Computed values

According to r2SCAN+U, LiFeAl4O8 (F-43m) has a calculated smallest direct band-gap energy E_g,dir of 2.54 eV.

At the r2SCAN+D4 level, Ti3P2SI (P3m1) shows a modulus of rigidity (G) of 37 GPa and a Young's modulus E of 91 GPa.

At the HSE06 level, pseudobrookite Sc2TiO5 shows an E_f of -3.54 eV atom⁻¹.

According to r2SCAN, a (102) slab of Cu3Ga4Se8 (P-4) (remark: on the CuGa2Se4 side of (102), with the saddle 0.10 eV below the gas) has an energy barrier for dissociating gaseous H2O on the surface (r²SCAN) of 0.00 eV.

At the r2SCAN level, Ba2Sc8In2Si2O3 (I4/mmm) shows a bulk elastic modulus of 57 GPa.

According to r2SCAN, a (101) slab of YTaC2 (Pnma) has an E_vac − E_F of 2.65 eV.

According to r2SCAN, ZrCoNi4 (F-43m) has a mean E_vac for a set of vacancies of 1.93 eV.

At the r2SCAN level, Be2SnSiAs4 (I-4) shows a modulus of rigidity (G) of 53 GPa and a Young's modulus E of 129 GPa.

At the r2SCAN level, BiBO3 (P213) shows a V/N of 22.6 A^3/atom. Experimentally, BiBO3 (P21/c) has a volume of 13.07 Å³/atom (diffraction).

According to r2SCAN+rVV10, K2LiAlAs2 (P-4m2) has a volumetric mass density of 3.05 g/cm³, a formation energy with respect to competing phases of 51 meV per atom and a cohesive energy of 2.97 eV atom⁻¹.

At the r2SCAN level, Ta7C8 (Fm-3m) shows an E_f of -0.43 eV atom⁻¹.

According to r2SCAN, the (001) surface of Zr3In (Pmma) has an E_vac − E_F of 3.68 eV.

According to r2SCAN, Li7AsO2 (Fd-3m) has a modulus of rigidity (G) of 37 GPa and a Young's modulus E of 92 GPa.

At the r2SCAN+rVV10 level, Na2ScInS4 (P2/m) shows a volumetric mass density of 3.41 g/cm³, a formation energy with respect to competing phases of 18 meV per atom and a cohesive energy of 4.24 eV atom⁻¹.

At the r2SCAN level, interstitial He in TiRhPtAl7 (I4mm) (remark: in a cell of 20 atoms) shows an E_b of one added He atom of -1.43 eV and a ΔV_rel(He_i) of 3.9 Å^3.

At the r2SCAN level, YAc2V2N6 (I4/mmm) shows a V/N of 13.8 A^3/atom.